DFT results

compound & symmetry & system & method & result & measured \\
\hline
Ti2GaC MAX phase & P63/mmc & +3.6% shear strain between [0001] and [11-20] & DFT (PBE) & density of states within about 0.2 eV of the Fermi level 0.346 states/eV per atom; energy relative to the unstrained cell 5.783 meV/atom; shear stress 3.688 GPa & - \\
MoP & P-6m2 & +1.2% biaxial strain in the (0001) plane & DFT (PBEsol) & volume 14.4 Å³ per atom & unstrained MoP (P-6m2): volume = 14.35 Å³/atom (diffraction) \\